DFT results

Crystal & Space group & measured & Functional & Average volume per atom [Å³/atom] \\
\hline
palladium thiophosphate & #164 & volume 22.54 Å³/atom (diffraction) & PET-OMat-S+D3(BJ) (machine-learned potential) & 21.6 \\
WTi3C4 & R-3m & - & MACE-MPA-0 (machine-learned potential) & 10.2 \\
indium aluminum gallium nitride (In$_3$AlGa$_2$N$_6$) & #157 & - & PBEsol & 13.2 \\
ordered Si$_{0.75}$Ge$_{0.25}$ & #115 & - & Tersoff (force field) & 20.6 \\
zirconium tungsten oxide (ZrWO$_4$) & #22 & - & PBE & 13.0 \\
HgZnCd$_2$Mg$_2$Te$_6$ & #5 & - & LDA & 31.7 \\
Mg2Zn2SiGeS8 & C2/m & - & LDA & 18.6 \\
SrCaC₂O₆ & R3̄, #148 & SrCaC2O6 (Pmc21): volume 12.24 Å³/atom (diffraction) & LDA & 12.5 \\